| formula | symmetry | system | theory | remark | result | experiment |
|---|---|---|---|---|---|---|
| rhombohedral BaTiO3 | R3m | +2% biaxial strain in the (0001) plane | DFT-PBE | - | lattice constant a 5.863 Å; lattice constant c 7.068 Å; density 5.520 g/cm³; mean distance to the nearest neighbour 2.055 Å; shortest distance from Ti to its first shell of neighbours 1.866 Å; longest distance from Ti to its first shell of neighbours 1.866 Å | unstrained BaTiO3 (phase not stated): density = 6.017 g/cm³ (annealed commercial powder, X-ray diffraction); unstrained BaTiO3 (rhombohedral, R3m): a = 5.656, c = 6.951 Å (hexagonal axes) |
| full-Heusler Ni₂MnSn | - | - | DFT-PBEsol | - | volume 13.2 Å³ per atom | volume = 13.85 Å³/atom (diffraction) |
| CuFePt2F12 | P-1 | -2.25% uniaxial strain along [100], other dimensions held | AM05 | - | largest spin moment on one atom 3.898 μB | - |
| Mn₂OS | P4̄m2, #115 | - | DFT-PBEsol | doubtful | hole mass (harmonic mean over directions) 0.578 m_e | - |
| kappa-AlCo₃C | Pm3̄m, #221 | on the lattice of MgCo3C | MACE-MPA-0 (machine-learned potential) | - | shear modulus (Hill average) 85.28 GPa; Young's modulus (Hill average) 221.6 GPa; elastic constant C11 349.6 GPa; elastic constant C12 101.4 GPa; elastic constant C44 66.06 GPa; Poisson's ratio (Hill average) 0.299 | - |
| CdCoO₃ | P4/mmm, #123 | at 8 GPa | WC | - | density of states within about 0.2 eV of the Fermi level 0.621 states/eV per atom; spin polarisation near the Fermi level -74.19 %; largest spin moment on one atom 1.599 μB | - |
| GeBi₃SbTe₇ | P3m1, #156 | - | DFT (LDA) | - | calculated band gap 0.27 eV | - |
| LaLuAl₂O₆ | R32, #155 | -1.2% biaxial strain in the (0001) plane | DFT-PBEsol | - | mean in-plane stress, positive in tension -6.047 GPa | - |
| Sn2Si4C5Ge | Pm | +1% uniaxial strain along [100] | DFT-PBE | - | longest distance from C to its first shell of neighbours 2.236 Å; mean transverse strain -0.171 % | - |
| HfNb₂CrC₄ | R3m, #160 | - | DFT-PBEsol | - | volume 10.6 Å³ per atom | - |
| rutile germania | - | - | SevenNet-0 (machine-learned potential) | - | shear modulus (Hill average) 115.0 GPa; Young's modulus (Hill average) 288.5 GPa; elastic constant C11 256.7 GPa; elastic constant C12 134.7 GPa; elastic constant C13 148.7 GPa; elastic constant C33 443.4 GPa | shear modulus = 150 GPa (tetragonal, isotropic average), Young's modulus = 378 GPa (tetragonal), C11 = 337.2 GPa (single crystal, ultrasonics), C12 = 188.2 GPa (rutile structure, 298 K), C13 = 187.4 GPa (rutile structure, 298 K), C33 = 599.4 GPa (single crystal, ultrasonics) |
| TiSi | Cmmm | -2.4% biaxial strain in the (100) plane | PET-OMAD-S (machine-learned potential) | without LO-TO splitting | highest zone-center phonon frequency 392 cm⁻¹ | - |